Computed values

Pt2Si (#139) by r2SCAN meta-GGA → lattice constant a 3.943 Å, unit cell dimension c 5.960 Å, density ρ 14.99 g/cm^3, mean NN distance 2.471 Å, smallest first-neighbour distance of platinum 2.471 Å, distance from platinum to the furthest atom in its first coordination sphere 2.980 Å; vs lab value: a = 3.933, c = 5.91 Å (α, ZrH2 type, at 34 at.% Si), density = 16.268 g/cm³ (X-ray)
Co (#223) by HSE06 hybrid DFT → net magnetization 2.02 μ_B/atom; vs lab value: Co (phase not stated): saturation moment per atom = 1.72 μB (at absolute zero)
BaSbO3 (R-3), -2.25% biaxial strain in the (11-20) plane by HSE06 hybrid DFT → unit cell dimension c 14.29 Å, density ρ 6.897 g/cm^3, mean NN distance 2.164 Å, smallest first-neighbour distance of oxygen 1.980 Å, distance from oxygen to the furthest atom in its first coordination sphere 2.251 Å, strain component in the direction normal to (11-20) 2.017 %
Zr4C2TeSe (P-6m2) by DFT (PBEsol) → c33 293.0 GPa, c44 130.8 GPa, VRH Poisson's ratio 0.221, polycrystalline longitudinal elastic wave velocity v_l 6.385 km s⁻¹, transverse elastic wave velocity in the polycrystal 3.821 km s⁻¹, Θ_D (elastic) 491.6 K
GaBr2I (#194) by DD-RSH-CAM+SOC → computed band gap E_g 2.36 eV
Al2InGaAsSb3 (Amm2), on the lattice of Al2InGaPSb3 by DFT (PBEsol) → wavenumber of the lowest-lying optical phonon at the Brillouin zone centre (negative if imaginary) 23.34 cm-1
AlGa3P4 (#115) by PBEsol on HSE06 bands+SOC (remark: doubtful) → 300 K average hole mobility in the plane of the applied strain 189.0 cm²/Vs, μ_h,⊥ (⊥ to strained plane, T = 300 K) 186.7 cm²/Vs
ZnNa3F6 (#146) by DFT (PBEsol) → wavenumber of the lowest-lying optical phonon at the Brillouin zone centre (negative if imaginary) 112.5 cm-1
Al2AsSb (#160), under uniaxial strain of +1% in the [11-20] direction, other dimensions fixed by HSE06 hybrid DFT → computed band gap E_g 1.07 eV
K2NiF4-type Ca2SiO4, applied [001]–[100] shear of +3% by B3PW91 → computed band gap E_g 6.43 eV
Sc4SnSiO4 (Cmmm) by HSE06 hybrid DFT (remark: doubtful: the cell and its end members may not have kept one structure) → mixing energy relative to Sc2SnO2 and Sc2SiO2 in the I4/mmm structure 4.026 meV atom⁻¹
B6C (#166) by HISS → V/N 7.6 Å^3/atom; vs lab value: B6C (Cmcm): volume = 8.21 Å³/atom (diffraction)